DFT results

orthorhombic ordered Hg$_{0.5}$Zn$_{0.5}$Te (Pna2$_{1}$), (100)-oriented surface, 11.5 Å film / PET-OMat-S+D3(BJ) (machine-learned potential) / surface energy 0.32 J/m^2
orthorhombic SrNiSn$_{2}$Pb (Imm2) / DFT-r2SCAN / average volume per atom 25.5 Å³/atom
orthorhombic Sr$_{3}$PdP$_{4}$ (Immm), Ca on the Sr site (8-fold site), 1 in 12 / BEEF-vdW / density of states within about 0.4 eV of the Fermi energy 0.288 states/eV per atom
Fe2Pt5Ni3 (C2/m) / PET-OMat-S (machine-learned potential) / Debye temperature from elastic constants 362.6 K
ZrGaAl2 (P4/mmm), neutral Al vacancy, 32-atom cell, from the pure elements / DFT-PBEsol (remark: doubtful) / defect formation energy 0.67 eV
monoclinic Cs$_{2}$GeBr$_{3}$Cl$_{2}$I (Cm) / DFT (LDA) / theoretical bandgap energy 0.53 eV
MoMnAs, (110)-oriented slab, about 8 Å thick (on the ordered crystal's own axes), with Fe for the outermost Mn / DFT-PBEsol / mean NN distance 2.309 Å / thickness d from the bottommost to the topmost atom 6.055 Å / distance from a substituted site to the nearest host atom in the film 2.285 Å
tetragonal Ti$_{2}$Ni$_{2}$Sn (P4$_{2}$/mnm), (100)-oriented surface, 13.5 Å film / DFT-r2SCAN / E$_{vac}$ − E$_{F}$ 3.85 eV
Mn5Si3-type Zr$_{5}$Si$_{3}$ (P6$_{3}$/mcm), Ru on the Zr site (8-fold site), 10% Ru / DFT (LDA) / density of states within about 0.4 eV of the Fermi energy 0.603 states/eV per atom
tetragonal Zr$_{2}$AuAl$_{2}$ (P4/mbm), (100)-oriented surface, 19.7 Å film / DFT-r2SCAN / E$_{vac}$ − E$_{F}$ 3.78 eV
tetragonal TiMn$_{2}$Ga$_{5}$ (I4/mmm), (100)-oriented surface, 3.8 Å film / HISS (remark: doubtful) / E$_{vac}$ − E$_{F}$ 4.33 eV
RuAgO4 (C2/c) / DFT-PBEsol / density of states within about 0.4 eV of the Fermi energy 0.498 states/eV per atom
SrPdSb (P63/mmc) / DFT-r2SCAN / cell length a 4.526 Å / cell parameter along the c axis 9.290 Å
tetragonal ZrRu$_{2}$Si$_{2}$ (I4/mmm), (100)-oriented surface, 4.1 Å film / DFT-HSE06 / E$_{vac}$ − E$_{F}$ 4.82 eV
monoclinic NbW$_{4}$Mo (C2/m) / PBEsol+DMFT / maximum dynamically screened moment of a d shell in the paramagnetic state 0.000 μ_B / largest instantaneous d-shell magnetic moment 1.718 μ_B / QP mass enhancement 1.028
Ruddlesden-Popper barium orthostannate, Ge on the O site (next to 1 Sn), 1 in 20 / PBEsol+D3(BJ) / net spin magnetization integrated over the cell 2 μ_B / maximum spin magnetic moment on a single atom 1.334 μ_B
rhombohedral Sc$_{2}$GeSe$_{4}$ (R3m), neutral vacancy on the Sc sublattice (site 2 of 2), 28-atom cell / r²SCAN+D3(BJ) / theoretical largest E$_{g}$ near the Fermi energy 0.326 eV / theoretical energy gap between occupied and unoccupied states 0.000 eV
InGaO$_{3}$ II, H on the O site (3-fold site), 1 in 18 / DFT-HSE06 / theoretical largest E$_{g}$ near the Fermi energy 3.439 eV / theoretical energy gap between occupied and unoccupied states 0.000 eV; vs measured: undoped InGaO3 (β-Ga2O3 type, C2/m): band gap 3.3 eV (approximate)
monoclinic In$_{5}$As$_{3}$S$_{3}$ (Pm), neutral vacancy on the S sublattice (2-fold site), 33-atom cell / DFT-HSE06 / theoretical largest E$_{g}$ near the Fermi energy 0.711 eV / theoretical energy gap between occupied and unoccupied states 0.711 eV
triclinic RuLaBa2O6 (P-1) / DFT-HSE06 (remark: not the ground state) / theoretical largest E$_{g}$ near the Fermi energy 2.205 eV / theoretical energy gap between occupied and unoccupied states 2.205 eV / maximum spin magnetic moment on a single atom 1.885 μ_B; vs measured: ordered moment 1.96 μB (powder, for Ru, neutron diffraction)
rhombohedral Li$_{2}$TlAsI$_{6}$ (R$\bar{3}$) / DFT-r2SCAN / average volume per atom 38.0 Å³/atom
KLiZnO2 (C2/m), Bi substituting for Zn, 1 in 6 / DFT (LDA) / net spin magnetization integrated over the cell 1 μ_B / maximum spin magnetic moment on a single atom 0.429 μ_B
rhombohedral TiSn$_{3}$S$_{7}$Se (R3m), neutral vacancy on the S sublattice (site 1 of 3), 24-atom cell / GW (G₀W₀@r²SCAN) / theoretical largest E$_{g}$ near the Fermi energy 0.767 eV / theoretical energy gap between occupied and unoccupied states 0.767 eV
tetragonal AgAu$_{3}$In$_{8}$ (P422) / DFT-HSE06 / formation enthalpy -0.16 eV per atom
tetragonal Ti$_{5}$GaSb$_{2}$ (I4/mcm), neutral vacancy on the Sb sublattice, 32-atom cell, from the pure elements / DFT-PBEsol / defect formation energy 4.00 eV
ilmenite-type calcium tin oxide, Cu on the Sn site, 1 in 6 / DFT-PBEsol / net spin magnetization integrated over the cell 1 μ_B / maximum spin magnetic moment on a single atom 0.389 μ_B
Ag11AuSn4 (Pmmm), middle pair / DFT-PBEsol / density of states within about 0.4 eV of the Fermi energy 0.289 states/eV per atom / E$_{int}$ of the pair (< 0 for attraction) -0.017 eV
tetragonal ordered ScHf$_{0.5}$Zr$_{2}$Ti$_{0.5}$ (P4/mmm), neutral Ti antisite on the Sc site (next to 4 Hf and 8 Zr), 32-atom cell / DFT-r2SCAN / mean radial displacement of the defect's first coordination shell (positive outward) -0.059 Å / largest displacement of a host atom 0.069 Å
orthorhombic LaCoAl (Pbcm), (100)-oriented surface, 11.1 Å film / r²SCAN+rVV10 / theoretical bandgap energy 0.00 eV
hexagonal SnCo$_{3}$Ge$_{2}$ (P6/mmm) / DFT-r2SCAN / average volume per atom 14.3 Å³/atom
orthorhombic ordered Sc$_{0.4}$Al$_{0.6}$N (Imm2), neutral vacancy on the N sublattice (next to 3 Al and 1 Sc), 50-atom cell, from the pure elements / DFT-r2SCAN / defect formation energy 5.05 eV
MnPt7Si2 (I4/mmm) / DFT-PBEsol (remark: not the ground state) / min. optical phonon freq. at Γ (imag. as negative) 63.99 1/cm